Simulation summary

ordered MgPbAs$_{1.5}$P$_{0.5}$ in No. 160 by DFT (PBEsol) → density of states at the Fermi level 0.117 states/eV per atom
RhCoRu in No. 156 by DFT (PBEsol) → density of states at the Fermi level 1.284 states/eV per atom, mean Fermi speed 3.891 10⁵ m/s, spin polarization around the Fermi energy -15.08 %, maximum site-projected spin moment 1.327 Bohr magnetons
AlAg in No. 59, (010) biaxial strain, ε = -1.2% by r2SCAN meta-GGA → density of states at the Fermi level 0.224 states/eV per atom
Ge2ZnH6 in I4/mmm by DFT (PBEsol) → density of states at the Fermi level 0.126 states/eV per atom
PtMn$_3$ in No. 194, uniaxial strain ∥ [1$\bar{1}$00]: +4.5%, transverse dimensions constant by DFT-LDA → density of states at the Fermi level 0.518 states/eV per atom, σ (uniaxial, tension positive) 19.79 GPa
Al$_5$Rh$_2$Ru$_3$ in No. 123 by DFT (PBEsol) (remark: doubtful: the k-mesh, or the interpolation on it, may be too coarse) → density of states at the Fermi level 0.577 states/eV per atom
Hf3Zr2N5 in C2/m by DFT (PBE) → density of states at the Fermi level 0.314 states/eV per atom
TlAgScMg in No. 216 by DFT-LDA → density of states at the Fermi level 0.372 states/eV per atom, mean Fermi speed 6.866 10⁵ m/s
RuNiAl2 in P4/mmm, +3.6% uniaxial strain along [001], other dimensions held by DFT (PBE) → density of states at the Fermi level 0.355 states/eV per atom, mean Fermi speed 5.312 10⁵ m/s, σ (uniaxial, tension positive) 9.593 GPa
GeBiInSe$_4$ in No. 119 by DFT (PBE) → density of states at the Fermi level 0.225 states/eV per atom
CuCoMo$_2$ in No. 25, P = 8 GPa by RPBE → density of states at the Fermi level 0.914 states/eV per atom, mean Fermi speed 3.056 10⁵ m/s
InBNSb in No. 156, (11$\bar{2}$0) biaxial strain, ε = +1.5% by DFT (PBEsol) → density of states at the Fermi level 0.169 states/eV per atom, E(ε) − E(0) 4.786 meV per atom, avg. in-plane stress (+ = tension) 2.911 GPa
NiTi$_2$HfSi$_4$ in No. 6, P = 10 GPa by DFT (PBE) → density of states at the Fermi level 0.505 states/eV per atom
Al2PSb in R-3m by LDA (VWN)+SOC → density of states at the Fermi level 0.378 states/eV per atom
Cu$_5$Ca in No. 216 by PBE+D4 (remark: doubtful) → density of states at the Fermi level 0.575 states/eV per atom
fcc Co by DFT (PBEsol) → density of states at the Fermi level 1.158 states/eV per atom, mean Fermi speed 3.891 10⁵ m/s, spin polarization around the Fermi energy -74.07 %, isotropic shear modulus μ (Hill approximation) 121.3 GPa, Hill-averaged Young's modulus 311.9 GPa, elastic constant C$_{11}$ 341.0 GPa; vs measured: Young's modulus 199.7 GPa (β (fcc), 298 K), C11 225 GPa (298 K); Co (P63/mmc): shear modulus 80 GPa (298 K)
Ag$_3$Li in No. 194, (0001) biaxial strain, ε = +3% by MS2 → density of states at the Fermi level 0.299 states/eV per atom
Al by PW91 → density of states at the Fermi level 0.410 states/eV per atom, mean Fermi speed 14.36 10⁵ m/s
ordered Ta$_{0.75}$Nb$_{0.25}$C in No. 221 by DFT (PBE) → density of states at the Fermi level 0.351 states/eV per atom
CoB in Cmcm by DFT (PBEsol) → density of states at the Fermi level 0.346 states/eV per atom, mean Fermi speed 3.202 10⁵ m/s
CoSb6Te2 in P-62m by DFT (PBE) (remark: doubtful) → density of states at the Fermi level 0.622 states/eV per atom
Pb$_2$Mo in No. 139 by DFT (PBE) → density of states at the Fermi level 0.701 states/eV per atom, mean Fermi speed 3.930 10⁵ m/s
NbMoSe3S in P3m1, -1.5% biaxial strain in the (0001) plane by DFT-LDA → density of states at the Fermi level 0.508 states/eV per atom
ordered Ba$_{0.5}$Sr$_{0.5}$TaO$_3$ in No. 123, -0.8% axial strain in the [100] direction by DFT (PBE) (remark: doubtful: the k-mesh, or the interpolation on it, may be too coarse) → density of states at the Fermi level 0.252 states/eV per atom
Pt$_2$CoSi$_6$ in No. 71 by LDA (VWN) → density of states at the Fermi level 0.158 states/eV per atom
AuFeMg in No. 38, P = 5 GPa by r2SCAN meta-GGA → density of states at the Fermi level 0.459 states/eV per atom, spin polarization around the Fermi energy -35.16 %, maximum site-projected spin moment 3.006 Bohr magnetons
Ni$_2$CoCu$_3$P$_3$ in No. 38, (010) biaxial strain, ε = -1% by PBE+rVV10L → density of states at the Fermi level 0.522 states/eV per atom
Mo2Co3Pd3 in Pmmm, on the lattice of Mo2Co3Ni3 by DFT (PBEsol) → density of states at the Fermi level 1.261 states/eV per atom
TiN, -1% axial strain in the [001] direction by DFT (PBEsol) → density of states at the Fermi level 0.402 states/eV per atom, mean Fermi speed 7.395 10⁵ m/s, E(ε) − E(0) 1.938 meV per atom, σ (uniaxial, tension positive) -6.574 GPa
simple cubic Sb, P = 0.5 GPa by WC → density of states at the Fermi level 0.465 states/eV per atom, mean Fermi speed 16.31 10⁵ m/s, isotropic shear modulus μ (Hill approximation) 25.66 GPa, Hill-averaged Young's modulus 68.21 GPa, elastic constant C$_{11}$ 161.3 GPa, elastic constant C$_{12}$ 19.21 GPa; vs measured: Sb (R-3m) at ambient pressure: Young's modulus 78 GPa (293 K); Sb (trigonal, R-3m) at ambient pressure: shear modulus 20 GPa
Pt2GeSi in Pmn21 by DFT (PBE) → density of states at the Fermi level 0.224 states/eV per atom
ordered GaP$_{0.5}$Sb$_{0.5}$ in No. 160 by DFT (PBE) → density of states at the Fermi level 0.021 states/eV per atom